Computed values

| Formula | Space group | System | Theory | Remark | Result | lab value |
|---|---|---|---|---|---|---|
| VCrIr3Mn3 | P-6m2 | - | HSE06 hybrid DFT | - | theoretical band gap 0.00 eV | - |
| TiZnGa2 | P4/mmm | - | MACE-MPA-0 (machine-learned potential) | - | atomic volume 15.2 Å3/atom | - |
| KLi4CuO2Se | P4/mmm | - | r2SCAN meta-GGA | - | ΔEf -1.35 eV atom⁻¹ | - |
| CaCuGe | P-6m2 | - | DFT-LDA | - | atomic volume 18.2 Å3/atom | CaCuGe (Pna21): volume 19.46 Å³/atom (diffraction) |
| Ti3Cu2Al | P4/mmm | - | DFT (PBEsol) | - | density of states within about 0.2 eV of the Fermi energy 1.012 states/eV per atom; Hill shear modulus 55.12 GPa; Hill Young's modulus EH 145.4 GPa; elastic stiffness c11 166.7 GPa; elastic stiffness c12 107.5 GPa; elastic stiffness c13 118.0 GPa | - |
| ZnAu2Sn | Fm-3m | - | DFT (PBEsol) | - | atomic volume 18.5 Å3/atom | - |
| AgAu3Br3I | Cm | - | r2SCAN meta-GGA | without LO-TO splitting | top zone-centre optical mode 227 1/cm | - |
| InGa2BN4 | R3m | - | HSE06 hybrid DFT | - | theoretical band gap 2.10 eV | - |
| ordered Al0.5In0.5S | R-3m | - | TM | - | density of states within about 0.2 eV of the Fermi energy 0.098 states/eV per atom | - |
| Ga2SbS4 | I4/m | (001) in-plane biaxial strain of +1.6% | HSE06 hybrid DFT | doubtful: a missing or small moment may come from starting with too little spin, or none | theoretical band gap 0.00 eV | - |
| ordered Zn0.25Mg0.75S0.75Se0.25 | R3m | at the lattice parameters of CdMg3S3Se | DFT (PBEsol) | - | lowest zone-centre optic mode frequency (negative when imaginary) 44.33 1/cm; relative permittivity εr (electronic contribution, averaged over directions) 4.797; directionally averaged long-wavelength refractive index 2.190; birefringence (ne − no) -0.040 | - |
| ordered Sc0.4In0.2Ga0.4N | I4mm | - | PET-OMAD-S (machine-learned potential) | - | ΔEf -0.79 eV atom⁻¹ | - |
| CoCu4Sn | F-43m | - | HSE06 hybrid DFT | not the ground state; doubtful | magnetic moment 0.33 μB/atom | - |
| Bi2PS | R-3m | at the lattice parameters of Bi2AsS | DFT (PBEsol) | - | mean distance to the closest neighbouring atom 2.928 Å; mean bond length between the P site and its 6 nearest neighbours 2.904 Å | - |
| YScAu2Ga2 | P-3m1 | at the lattice parameters of YScCu2Ga2 | DFT (PBEsol) | - | density of states within about 0.2 eV of the Fermi energy 0.374 states/eV per atom; ħω_p (directional average) 4.592 eV; ab-plane unscreened plasma frequency 4.620 eV; c-axis unscreened plasma energy 4.536 eV; orientation-averaged ρλ product 15.70 10⁻¹⁶ Ω m²; resistivity–mean free path product in the basal plane 16.80 10⁻¹⁶ Ω m² | - |
| Re3Si4 | I4/mmm | under 8 GPa | rSCAN | - | theoretical band gap 0.00 eV | - |
| LiAgCu | P3m1 | at the lattice parameters of PdAgCu | DFT (PBEsol) | - | density of states within about 0.2 eV of the Fermi energy 0.288 states/eV per atom; average Fermi velocity 10.20 10⁵ m/s; ħω_p (directional average) 7.542 eV; ab-plane unscreened plasma frequency 8.360 eV; c-axis unscreened plasma energy 5.558 eV; orientation-averaged ρλ product 9.097 10⁻¹⁶ Ω m² | - |
| NiRhAl2 | I-4m2 | - | MACE-MPA-0 (machine-learned potential) | - | atomic volume 13.1 Å3/atom | - |
| β-SeO2 | Pmc21 | - | PET-OMat-S+D3(BJ) (machine-learned potential) | without LO-TO splitting | top zone-centre optical mode 885 1/cm | - |
| CoAl | P4/mmm | - | r2SCAN meta-GGA | - | ΔEf -0.54 eV atom⁻¹ | CoAl (B2, Pm-3m): formation enthalpy -108.4 kJ/mol, or -0.5616 eV/atom |
| Pb4MgS5 | R-3m | under 1 GPa | HSE06 hybrid DFT | - | theoretical band gap 0.70 eV | - |
| La3SnO | Imm2 | - | BLYP | - | density of states within about 0.2 eV of the Fermi energy 0.959 states/eV per atom | - |
| ordered Sc0.2Ga0.2Al0.6N | Imm2 | - | DFT (PBEsol) | - | ΔEf -1.28 eV atom⁻¹ | - |
| Rb2AgAsF6 | Fm-3m | on the lattice of Rb2NaAsF6 | r2SCAN+D3(BJ)-ATM | - | lowest zone-centre optic mode frequency (negative when imaginary) -69.85 1/cm; relative permittivity εr (electronic contribution, averaged over directions) 3.013; directionally averaged long-wavelength refractive index 1.736; birefringence (ne − no) 0.000 | - |
| RbYIn2Br6 | R3 | - | DFT (PBEsol) | - | compression modulus 13 GPa | - |
| In3GaO6 | R3 | - | HLE16 | - | relative permittivity εr (electronic contribution, averaged over directions) 3.920; directionally averaged long-wavelength refractive index 1.980; birefringence (ne − no) -0.041 | - |
| B1 GaP | - | - | DFT (PBEsol) | - | atomic volume 16.5 Å3/atom | GaP (F-43m): volume 20.24 Å³/atom (diffraction) |
| CaAgAsO4 | Cmcm | - | HSE06 hybrid DFT | without LO-TO splitting | top zone-centre optical mode 875 1/cm | - |
| SnSSe | P-3m1 | - | rVV10 | without LO-TO splitting | top zone-centre optical mode 300 1/cm | - |
| Ge2O3 | P2_1/c | - | MACE-MPA-0 (machine-learned potential) | without LO-TO splitting | top zone-centre optical mode 603 1/cm | - |
| ordered Ta0.5Nb0.5Au4 | Cmmm | - | DFT (PBEsol) | - | lowest zone-centre optic mode frequency (negative when imaginary) 52.48 1/cm | - |
| ordered SrGe2Te2.5S0.5 | C2/m | - | HSE06 hybrid DFT | - | atomic volume 29.0 Å3/atom | - |